Simulation summary

trigonal WVS3Se (P3m1) (+1.6% biaxial strain in the (0001) plane) was studied in HSE03, where its net magnetization equals 0.17 μ_B/atom.
Within HSE06@PBE, low-temperature lithium orthoarsenate (+2.4% uniaxial strain along [001]) is found to have a calculated direct gap Eg,dir of 6.202 eV.
Within PBE, tetragonal Ba2TiTaO6 (P4/mmm) (-1% biaxial strain in the (001) plane) is found to have an out-of-plane strain normal to (001) of 0.706 %.
monoclinic CSi3O8 (C2/m) was studied in MACE-MPA-0 (machine-learned potential) (remark: without LO-TO splitting), where its highest phonon wavenumber at q = 0 (without LO–TO splitting) equals 1002 1/cm.
Within Stillinger-Weber (force field), Cd3HgS4 (P3m1) is found to have a volume of 24.9 A^3/atom.
alpha-quartz silicon(IV) oxide was studied in LDA, where its volume equals 11.7 A^3/atom. When SiO2 (P3221) is measured, the volume is 12.55 Å³/atom (diffraction).
orthorhombic titanium disilicide (TiSi2) (Cmcm) (on the lattice of HfSi2) was studied in r2SCAN, where its calculated band gap equals 0.00 eV. Measurements on unstrained TiSi2 (C49, Cmcm) find a band gap of 0 eV (metallic, no gap).
Within rigid-ion Morse (force field), α-quartz GeO2 (P3121) (+1.5% uniaxial strain along [11-20], other dimensions held) is found to have a strain energy of 0.613 meV atom⁻¹ and a uniaxial stress (+ tensile, − compressive) of 0.773 GPa.
rutile-type manganous fluoride was studied in PBEsol, where its VRH shear modulus G equals 27.40 GPa, its Young's modulus E in the Hill approximation equals 74.93 GPa, its max. atomic spin moment ms equals 4.101 Bohr magnetons, its Poisson's ratio (Voigt–Reuss–Hill average) equals 0.367 and its polycrystalline longitudinal sound velocity equals 5.716 km/s. Experiment gives it a shear modulus of 30.84 GPa (rutile, 298 K, Hill average from single-crystal elastic constants, resonance), an ordered moment of 5 μB (rutile, for Mn), a Poisson's ratio of 0.349 (rutile, 293 K, Hill average of single-crystal constants, pulse ultrasonic) and a longitudinal speed of sound of 5.777 km/s (rutile, 298 K, isotropic Hill average from single-crystal elastic constants, ultrasonic pulse).
Within LDA, monoclinic Au2P3 (C2/m) (remark: doubtful: it includes the strain energy of another functional's geometry) is found to have an E_form of -0.11 eV per atom. As measured, it has a formation enthalpy of -97.5 kJ/mol (one of two discordant reported values).
Within GW (G0W0@PBE), trigonal Ga4SeS3 (P3m1) (-2.4% biaxial strain in the (0001) plane) is found to have a calculated direct gap Eg,dir of 3.070 eV.
Within PBE+D3(BJ), trigonal In3GaSe3S (P3m1) (+0.75% biaxial strain in the (0001) plane) is found to have a harmonic mean of the directional hole effective masses of 0.131 m_0, a strain energy of 0.782 meV atom⁻¹ and an average in-plane normal stress (+ tensile, − compressive) of 0.627 GPa.